Simulation summary

At the mBJ level, Cd2 Te3 Zn1 (Cm, no. 8) (+1% uniaxial strain along [001]) shows a calculated smallest direct gap of 1.686 eV.
According to GW (G0W0 from LDA), hexagonal diamond silicon (P6$_3$/mmc, no. 194) has a calculated smallest direct gap of 1.664 eV. In experiments on Si (diamond, Fd-3m), the smallest direct gap is 3.4 eV (approximate).
At the HSE06@PBE level, a sheet of CdI2 (+2% biaxial strain in its plane) shows a calculated smallest direct gap of 3.624 eV.
At the HSE06 level, Ba2TiSnO6 (P4/mmm) (+1.5% uniaxial strain along [110]) shows a calculated smallest direct gap of 3.339 eV.
According to r2SCAN+D3(BJ), Li1 P1 Se2 (C2/m, no. 12) (remark: doubtful: the gap is so narrow that the bands may be crossed or inverted) has a calculated smallest direct gap of 0.112 eV.
According to r2SCAN, LaPb2TaO6 (C2/m) (+2.4% biaxial strain in the (001) plane, other dimensions held) has a calculated smallest direct gap of 2.507 eV.
According to PBE, CaAl2HfO6 (Imm2) has a calculated smallest direct gap of 4.251 eV.
According to PBE, O5 Y2 Zr1 (C2/c, no. 15) (+2.25% biaxial strain in the (001) plane, other dimensions held) has a calculated smallest direct gap of 4.183 eV.
According to PBE0@PBE, BN (P-6m2) has a calculated smallest direct gap of 6.553 eV. When BN (hexagonal (layered), P63/mmc) is measured, the smallest direct gap is 6.42 eV (film, 300 K, photocurrent excitation spectroscopy).
At the HSE06@PBE level, BaSrZrSnO6 (F-43m) (+1.2% biaxial strain in the (001) plane) shows a calculated smallest direct gap of 5.914 eV.
At the r2SCAN level, Al1 As2 Ga1 (P3m1, no. 156) (on the lattice of GaAlP2) shows a calculated smallest direct gap of 1.960 eV.
At the HSE06 level, zinc blende SiGe shows a calculated smallest direct gap of 2.221 eV.
At the PBEsol level, As3 Ba5 H1 (P6$_3$/mcm, no. 193) (on the lattice of Sr5As3H) shows a calculated smallest direct gap of 0.316 eV.
At the PBE0@PBE level, lead chloride (P4$_2$/mnm, no. 136) shows a calculated smallest direct gap of 4.623 eV. Experimentally, PbCl2 (orthorhombic, Pnma) has a band gap of 4.88 eV (298 K).
According to HSE06@PBE, Cs2Ge2Cl3Br3 (Cm) has a calculated smallest direct gap of 1.285 eV.
At the PBE level, Ca1 O8 Ta2 Zr1 (C2, no. 5) (-1% biaxial strain in the (100) plane) shows a calculated smallest direct gap of 3.633 eV.
According to PBE, CuAu-ordered InGaP2 (P-4m2) has a calculated smallest direct gap of 0.757 eV. Measurements on Ga0.5In0.5P (alloy, F-43m) find a band gap of 1.85 eV (direct).
According to HSEsol, aluminum nitride (-0.8% biaxial strain in the (10-10) plane) has a calculated smallest direct gap of 5.874 eV. Experiment gives unstrained AlN (P63mc) a band gap of 6.02 eV (298 K, direct).
According to HSE06@PBE, Al1 Ga1 In1 N3 (P3m1, no. 156) (at 6 GPa) has a calculated smallest direct gap of 2.018 eV.
According to HSE06, a 2D form of platinum dioxide has a calculated smallest direct gap of 3.879 eV.
According to r2SCAN, Ge3 Si2 Sn1 (Cm, no. 8) has a calculated smallest direct gap of 0.421 eV.
At the LDA level, Al2 B3 Ga1 N6 (Amm2, no. 38) (at 1 GPa) shows a calculated smallest direct gap of 2.014 eV.
According to PBE0@PBE, fluorite-type magnesium fluoride has a calculated smallest direct gap of 10.05 eV. Experiment gives MgF2 (P42/mnm) a band gap of 12.0 eV.
According to HSE06@PBE, gamma-silicon nitride (Fd$\bar{3}$m, no. 227) (at 4.5 GPa) has a calculated smallest direct gap of 4.827 eV. In experiments on Si3N4 (c (cubic), Fd-3m) at ambient pressure, the band gap is 4.8 eV.
At the RPBE level, 6H-SiC (P63mc) (started as P63mc (form 1)) shows a calculated smallest direct gap of 3.186 eV. Measurements on SiC (cubic, F-43m) find a smallest direct gap of 6.0 eV (300 K).
At the GLLB-SC level, Cd1 Hg1 Se4 Sn1 (I$\bar{4}$, no. 82) shows a calculated smallest direct gap of 1.052 eV.
According to GW (G0W0 from PBE), Al2AsSb (P3m1) has a calculated smallest direct gap of 1.257 eV.
According to rSCAN, Cs2 F3 Rb1 (I4/mmm, no. 139) (+1.2% biaxial strain in the (110) plane) has a calculated smallest direct gap of 5.819 eV.
According to HSEsol, ScAlGaN3 (C2/c) has a calculated smallest direct gap of 3.486 eV.
At the r2SCAN+D3(BJ) level, a sheet of Sb2SSeI2 shows a calculated smallest direct gap of 2.022 eV.
At the HSE06@PBE level, LuGa2AlO6 (R3) shows a calculated smallest direct gap of 5.430 eV.
At the PBEsol level, BeZnO2 (I-42d) shows a calculated smallest direct gap of 2.703 eV.